Calculated properties

| formula | symmetry | case | theory | remark | magnetic moment [μ_B/atom] | experimental value |
|---|---|---|---|---|---|---|
| Mg2CuAs2O8 | P-1 | - | HSE06 | - | 0.08 | - |
| Mn2Ga2Si | - | thin film exposing the (0001) face, roughly 10 angstroms thick, using the ordered phase's crystallographic axes, outermost gallium atoms replaced by lead | PBEsol | - | 0.61 | - |
| HfNbMn2(1 1 0) surface | Fm-3m | 4.3-Å-thick slab | HSE06 | - | 0.94 | - |
| Mn3Co | I4/mmm | (100) surface, 8.7 Å film | PBEsol | doubtful | 0.33 | - |
| Sr2CoPtO6(1 0 0) surface | I4/m | 10.5-Å-thick slab | HISS | - | 0.30 | - |
| MnCo3 | P-6m2 | - | PBEsol | doubtful | 0.66 | Co0.75Mn0.25 (alloy, Fm-3m): saturation moment per atom = 0.5 μB (magnetisation) |
| Fe4IrAl5 | P4/mmm | - | HSE06 | doubtful: the run may have ended in a false, metastable or unconverged electronic or spin state | 0.55 | - |
| VS2 | Cmce | free-standing 2D crystal, 1L | rev-vdW-DF2 | - | 0.29 | - |